{"formula": "HfS₄Sb", "case": "F substitutional on S (next to 2 Hf and 1 Sb) in a sheet, 1 out of 24", "xc": "HSEsol", "remark": "doubtful", "work function [eV]": 5.96}
{"formula": "Ba₂La₂O₁₂W₂Zn", "sg": "R3̄", "xc": "PBE0", "theoretical widest gap near the Fermi level [eV]": 5.513, "theoretical gap between filled and empty levels [eV]": 5.513, "observed": "band gap 3.75 eV (powder, diffuse reflectance)"}
{"formula": "YIrZn", "sg": "P31m", "case": "Sc substituting for Y, 1 in 9", "xc": "hybrid DFT (HSE06)", "density of states within about 0.4 eV of the Fermi level [states/eV per atom]": 0.383}
{"formula": "Ca2Pd2Bi", "sg": "C2/c", "case": "(010) surface, 11.3 Å film", "xc": "vdW-DF", "work function [eV]": 3.19}
{"formula": "Hf₃InZn₂", "case": "film, in (101) orientation,, ~12 Å slab cut parallel to {301} of the tetragonal parent structure, with Ag occupying the outermost Zn sites", "xc": "DFT (PBEsol)", "mean distance to the nearest neighbour [Å]": 2.863, "height between the outermost atoms [Å]": 10.85, "distance from a replaced site to the nearest atom of the rest of the film [Å]": 2.896}
{"formula": "YHOS", "sg": "P21/m", "xc": "LAK", "theoretical band gap [eV]": 3.22}
{"formula": "KRhSe₂", "sg": "R3m", "xc": "DFT (r2SCAN)", "lattice constant a [Å]": 3.838, "lattice constant c [Å]": 21.64, "density [g/cm³]": 5.413, "mean distance to the nearest neighbour [Å]": 2.705, "shortest distance between two atoms [Å]": 2.529}
{"formula": "RhSn₄", "sg": "I4₁/acd", "case": "(110) surface plane, thickness t = 4.4 Å", "xc": "hybrid DFT (HSE06)", "theoretical band gap [eV]": 0.00}